Calculated properties

crystal; symmetry; system; method; result; lab value
Ag3 Bi1 O6 Tl2; C2/m; -; r²SCAN; electron effective mass 1.15 m_e; -
Ga1 Pt1 Zn1; P-62m; -; PBEsol; volume 15.0 Å³/atom; -
T2-MgAl₂C₂; -; -; PBEsol; calculated smallest direct gap 2.901 eV; -
ScZr3; P-6m2; -; PET-OMat-S (machine-learned potential); formation energy 0.00 eV/atom; -
HfNb2TaC4; Pmmm; on the lattice of TiNb2TaC4; LDA; density of states within about 0.2 eV of the Fermi level 0.342 states/eV per atom; -
ordered Mg₀.₅Cd₀.₂₅Zn₀.₂₅O; P4mm; -1.5% (001) biaxial strain; MACE-MPA-0+D3(BJ) (machine-learned potential); "energy relative to the unstrained cell 2.070 meV/atom; mean in-plane stress, positive in tension -2.055 GPa"; -
Cu1 Fe1 N1; P4/nmm; external pressure of 4 GPa; LDA; "density of states within about 0.2 eV of the Fermi level 1.020 states/eV per atom; spin polarisation near the Fermi level -43.39 %; largest spin moment on one atom 2.043 μB"; -
C1 Hf1 S1 Zr1; P6₃mc; -; PET-MAD-S 1.6 (machine-learned potential); "elastic constant C44 129.2 GPa; Poisson's ratio (Hill average) 0.203; longitudinal speed of sound in a polycrystal 5.999 km/s; transverse speed of sound in a polycrystal 3.661 km/s; elastic Debye temperature 485.8 K"; -
ordered In₀.₁₂₅Sc₀.₁₂₅Al₀.₇₅N; P3m1; -; PBEsol; calculated band gap 1.53 eV; -
Al3 Ca2 Zn1; R-3m; -; PBEsol; "density of states within about 0.2 eV of the Fermi level 0.536 states/eV per atom; Drude plasma energy (mean over directions) 5.963 eV; Drude plasma energy (in the basal plane) 6.120 eV; Drude plasma energy (along c) 5.635 eV; resistivity times mean free path, ρλ (mean over directions) 10.50 10⁻¹⁶ Ω m²; resistivity times mean free path, ρλ (in the basal plane) 9.959 10⁻¹⁶ Ω m²"; -
B20 RuGe; P213; -; HSE12s; calculated smallest direct gap 0.719 eV; band gap = 0.15 eV (B20 cubic, ceramic, electrical resistivity)
H1 Na1 Te1 Zn1; R-3m; -; PBEsol; static dielectric constant 12.0; -
ordered In₀.₂₅Al₀.₇₅P₀.₅Sb₀.₅; C2; -; SG4; electron effective mass 0.35 m_e; -
La2 Mg1 O6 Zr1; C2/m; -; r²SCAN; "density 6.142 g/cm³; mean distance to the nearest neighbour 2.129 Å; lattice constant a 9.896 Å; lattice constant b 5.686 Å; lattice constant c 5.721 Å; β of the conventional cell 124.7 °"; -
Pt2CuGa; Cmmm; -; PET-MAD-S 1.6 (machine-learned potential); lowest optical phonon at the zone centre (negative if imaginary) -31.06 cm⁻¹; -
ordered In₀.₅Ga₀.₅S₀.₅Te₀.₂₅Se₀.₂₅; Pm; -; PBEsol; bulk modulus 29 GPa; -